Simulation summary

Compound & Symmetry & System & lab value & Theory & Remark & Result \\
\hline
Ga$_{3}$BN$_{2}$P$_{2}$ & P3m1 & - & - & PBEsol & - & E$_{f}$ -0.29 eV/atom \\
Sr$_{2}$Ge$_{4}$Sb$_{3}$As & Cm & - & - & PET-OMAD-S (machine-learned potential) & - & E$_{f}$ -0.34 eV/atom \\
AlGa$_{2}$In$_{3}$P$_{6}$ & P3m1 & - & - & PBEsol & without LO-TO splitting & highest optical phonon frequency at Γ 438 cm-1 \\
AuRb$_{3}$Cl$_{2}$ & Immm & - & - & PET-OMAD-S (machine-learned potential) & - & average volume per atom 36.9 Å³/atom \\
SnInMn & I4mm & - & - & PBEsol & - & average volume per atom 20.4 Å³/atom \\
NbSiAs & P4/nmm & - & volume 16.04 Å³/atom (diffraction) & r2SCAN+rVV10 & - & average volume per atom 16.1 Å³/atom \\
CoRuTa$_{4}$ & I422 & - & - & PET-OMat-S (machine-learned potential) & - & bulk modulus K 210 GPa \\
Pt$_{3}$Nb$_{2}$Ta & P4/mmm & - & - & SG4 & - & DOS within ~0.2 eV of E$_{F}$ 0.595 states/eV per atom \\
Sr6S5Se & C2/m & - & - & optB88-vdW & doubtful: it includes the strain energy of another functional's geometry & E$_{f}$ -2.39 eV/atom \\
NaH2I & Pmmn & - & - & PBEsol & doubtful; without LO-TO splitting & highest optical phonon frequency at Γ 4219 cm-1 \\
Na2TiSe3 & Imm2 & on the lattice of Ag2TiSe3 & - & r²SCAN & - & average nearest-neighbour interatomic distance 2.438 Å; avg. NN distance at the Na site (4 neighbors) 2.679 Å \\
IrNaS$_{2}$ & P-3m1 & - & - & r²SCAN & - & hole conductivity effective mass (directional harmonic mean) 0.910 mₑ \\
Al$_{2}$Cu$_{2}$STe$_{3}$ & C2 & - & - & r²SCAN & - & mean electronic dielectric constant ε$_{∞}$ 8.070; mean long-wavelength refractive index 2.841 \\
In$_{3}$AlN$_{2}$PAs & Pm & - & - & LDA & - & theoretical band-gap energy 0.00 eV \\
Ga$_{5}$ZnMg$_{2}$ & Cmmm & - & - & HSE06 & without LO-TO splitting & highest optical phonon frequency at Γ 235 cm-1 \\
AlZnNb$_{4}$N$_{2}$ & P-6m2 & - & - & PBEsol & - & average volume per atom 13.9 Å³/atom \\